r2SCAN run on Nd2Al3Si(30-31) surface (P6/mmm) finished: WF = 3.57 eV
derived from ABINIT (r2SCAN) and from the RPA on formation and cohesion (on r2SCAN's orbitals) run on Pd5TlSe (P4/mmm) finished: shift in formation energy E_f on going from DFT to RPA = -0.024 eV per atom
r2SCAN run on InRuO4 (P2/c) finished: E_form = -1.37 eV per atom
HSE06 run on Ba2(NO3)(OH)3 (P-62m) finished: computed band gap Eg = 4.38 eV
r2SCAN run on Mg2GeSiN4 (Pc) finished: B0 = 174 GPa
HSE06 run on K2NiF4-type distrontium titanate finished: computed band gap Eg = 3.54 eV; vs experimental value: band gap = 3.25 eV (powder, photoelectrochemical photocurrent spectrum)
r2SCAN+rVV10 run on Cd3Te2S (Imm2) finished: V/N = 31.1 Å3/atom
r2SCAN+rVV10 run on HgZn2Te2S(0 1 0) surface (Cmc21) finished: surface formation energy = 0.35 J m⁻²